crystal & space group & case & method & remark & result & measured \\
\hline
TiCoSi & P$\bar{6}$2m, no. 189 & -3% (10$\bar{1}$0) biaxial strain & r²SCAN & - & lattice constant c 3.593 Å; density 6.083 g/cm³; mean distance to the nearest neighbour 2.357 Å; shortest distance from Ti to its first shell of neighbours 2.506 Å; longest distance from Ti to its first shell of neighbours 3.145 Å; strain normal to the (10-10) plane 2.540 % & - \\
ZnP$_{2}$ (zinc diphosphide) & R3m, no. 160 & +1% (11$\bar{2}$0) biaxial strain & r²SCAN & - & lattice constant c 15.06 Å; density 4.383 g/cm³; mean distance to the nearest neighbour 2.427 Å; shortest distance from Zn to its first shell of neighbours 2.613 Å; longest distance from Zn to its first shell of neighbours 2.710 Å; strain normal to the (11-20) plane -0.698 % & unstrained ZnP2 (phase not stated): density = 3.51 g/cm³ \\
LaFeSi & P4/nmm, no. 129 & +3% (100) biaxial strain & r²SCAN & - & lattice constant c 7.454 Å; density 5.872 g/cm³; mean distance to the nearest neighbour 2.519 Å; shortest distance from Si to its first shell of neighbours 2.298 Å; longest distance from Si to its first shell of neighbours 2.347 Å; strain normal to the (100) plane -1.449 % & unstrained LaFeSi (tetragonal layered 111-type, P4/nmm): a = 4.11, c = 7.16 Å (powder X-ray diffraction) \\
LiZn$_{2}$GaS$_{4}$ & I$\bar{4}$2m, no. 121 & -0.8% (100) biaxial strain & HSE & - & lattice constant c 10.53 Å; density 3.526 g/cm³; mean distance to the nearest neighbour 2.311 Å; shortest distance from S to its first shell of neighbours 2.279 Å; longest distance from S to its first shell of neighbours 2.395 Å; strain normal to the (100) plane 0.858 % & - \\
Ta$_{4}$AlW$_{5}$ & P4/mmm, no. 123 & -2.4% (100) biaxial strain & r²SCAN & - & lattice constant c 15.02 Å; density 17.19 g/cm³; mean distance to the nearest neighbour 2.746 Å; shortest distance from Al to its first shell of neighbours 2.672 Å; longest distance from Al to its first shell of neighbours 3.357 Å; strain normal to the (100) plane 2.442 % & - \\
PdHF$_{6}$ & C2/m, no. 12 & +1.5% (001) biaxial strain & r2SCAN+D3(BJ) & - & lattice constant c 5.127 Å; density 3.893 g/cm³; mean distance to the nearest neighbour 1.596 Å; shortest distance from Pd to its first shell of neighbours 1.866 Å; longest distance from Pd to its first shell of neighbours 1.939 Å; strain normal to the (001) plane -0.456 % & - \\
D022 Pd$_{3}$In & - & -1.5% axial strain in the [100] direction & r²SCAN & - & lattice constant c 7.626 Å; density 11.25 g/cm³; mean distance to the nearest neighbour 2.785 Å; shortest distance from Pd to its first shell of neighbours 2.783 Å; longest distance from Pd to its first shell of neighbours 2.899 Å; mean transverse strain 0.611 % & unstrained Pd3In (I4/mmm): a = 4.1, c = 7.476 Å \\
MgAu$_{5}$Ag$_{2}$ & I4/mmm, no. 139 & -0.75% (100) biaxial strain & r²SCAN & - & lattice constant c 16.57 Å; density 14.73 g/cm³; mean distance to the nearest neighbour 2.878 Å; shortest distance from Ag to its first shell of neighbours 2.887 Å; longest distance from Ag to its first shell of neighbours 2.962 Å; strain normal to the (100) plane 1.156 % & - \\
Pb$_{2}$CdNSb & P4/mmm, no. 123 & - & r²SCAN & doubtful & lattice constant c 4.312 Å; mean distance from the Cd site to its 2 nearest neighbours 2.156 Å & - \\
SnPb3O6 & R3 & - & r2SCAN+rVV10 & doubtful: two programs disagree under rev-vdW-DF2 & lattice constant c 18.36 Å & - \\
Sn$_{3}$PtS$_{8}$ & P$\bar{3}$m1, no. 164 & - & r2SCAN+D3(BJ) & doubtful & lattice constant c 22.99 Å & - \\
Mn$_{3}$WO$_{6}$ & R$\bar{3}$, no. 148 & -1.5% axial strain in the [11$\bar{2}$0] direction & r²SCAN & not the ground state & lattice constant c 10.52 Å; density 6.249 g/cm³; mean distance to the nearest neighbour 1.970 Å; shortest distance from O to its first shell of neighbours 1.928 Å; longest distance from O to its first shell of neighbours 2.391 Å; mean transverse strain 0.621 % & unstrained Mn3WO6 (R-3): a = 8.893, c = 10.478 Å (diffraction) \\
PtN$_{2}$O$_{2}$ & R$\bar{3}$m, no. 166 & +2.4% axial strain in the [1$\bar{1}$00] direction & r2SCAN+D3(BJ) & doubtful: two programs disagree under rev-vdW-DF2 & lattice constant c 23.32 Å & - \\
WNi4 & I4/m & +1.5% biaxial strain in the (110) plane & r²SCAN & - & lattice constant c 3.571 Å; density 12.04 g/cm³; mean distance to the nearest neighbour 2.508 Å; shortest distance from W to its first shell of neighbours 2.519 Å; longest distance from W to its first shell of neighbours 2.565 Å; strain normal to the (110) plane -1.552 % & unstrained WNi4 (β, D1a MoNi4-type, I4/m): a = 5.73, c = 3.533 Å \\
Pb2TcO4 & I4/mmm & - & r²SCAN & doubtful: two programs disagree under PBEsol & lattice constant c 13.24 Å & - \\
AgBC$_{4}$PN$_{3}$ & R3m, no. 160 & +2.4% axial strain in the [11$\bar{2}$0] direction & HSE & - & lattice constant c 10.79 Å; density 1.900 g/cm³; mean distance to the nearest neighbour 1.381 Å; shortest distance from N to its first shell of neighbours 1.152 Å; longest distance from N to its first shell of neighbours 1.152 Å; mean transverse strain -1.008 % & - \\
CaAuZn2Ga & I4mm & - & r²SCAN & doubtful: two programs disagree under PBEsol & lattice constant c 11.12 Å & - \\
ScAuAl & P$\bar{6}$2c, no. 190 & -0.8% (10$\bar{1}$0) biaxial strain & GGA-PBEsol & doubtful: the k-mesh, or the interpolation on it, may be too coarse & lattice constant c 7.377 Å; shortest distance from Sc to its first shell of neighbours 2.813 Å; longest distance from Sc to its first shell of neighbours 3.173 Å & unstrained ScAuAl (P-62c): a = 7.229, c = 7.242 Å (single crystal, 295 K, single-crystal X-ray diffraction) \\
Ge3Si2C & P3m1 & +2% biaxial strain in the (10-10) plane & r²SCAN & - & lattice constant c 18.86 Å; density 4.225 g/cm³; mean distance to the nearest neighbour 2.199 Å; shortest distance from Ge to its first shell of neighbours 2.043 Å; longest distance from Ge to its first shell of neighbours 2.514 Å; strain normal to the (10-10) plane -1.015 % & - \\
CaNiF$_{6}$ & R$\bar{3}$, no. 148 & +3.6% (11$\bar{2}$0) biaxial strain & HSE & - & lattice constant c 14.48 Å; density 3.050 g/cm³; mean distance to the nearest neighbour 1.837 Å; shortest distance from Ca to its first shell of neighbours 2.290 Å; longest distance from Ca to its first shell of neighbours 2.324 Å; strain normal to the (11-20) plane -1.006 % & - \\
Cu$_{2}$AuGaSe$_{4}$ & I$\bar{4}$2m, no. 121 & +1% (100) biaxial strain & r²SCAN & - & lattice constant c 11.16 Å; density 6.615 g/cm³; mean distance to the nearest neighbour 2.412 Å; shortest distance from Au to its first shell of neighbours 2.554 Å; longest distance from Au to its first shell of neighbours 2.554 Å; strain normal to the (100) plane -1.716 % & - \\
AlB$_{4}$N$_{5}$ & I$\bar{4}$m2, no. 119 & -1% (100) biaxial strain & HSE & - & lattice constant c 18.91 Å; density 3.573 g/cm³; mean distance to the nearest neighbour 1.595 Å; shortest distance from N to its first shell of neighbours 1.568 Å; longest distance from N to its first shell of neighbours 1.589 Å; strain normal to the (100) plane 0.281 % & - \\
Tl$_{2}$Te (thallium(I) telluride) & P$\bar{3}$m1, no. 164 & +3% (0001) biaxial strain & HSE & - & lattice constant c 5.361 Å; density 7.804 g/cm³; mean distance to the nearest neighbour 3.280 Å; shortest distance from Tl to its first shell of neighbours 3.280 Å; longest distance from Tl to its first shell of neighbours 3.584 Å; strain normal to the (0001) plane -4.846 % & - \\
Sr2Ag2PSb & P-6m2 & +4.5% biaxial strain in the (10-10) plane & GGA-PBEsol & - & lattice constant c 8.731 Å; density 5.642 g/cm³; mean distance to the nearest neighbour 2.820 Å; shortest distance from Sr to its first shell of neighbours 3.239 Å; longest distance from Sr to its first shell of neighbours 3.577 Å; strain normal to the (10-10) plane -2.667 % & - \\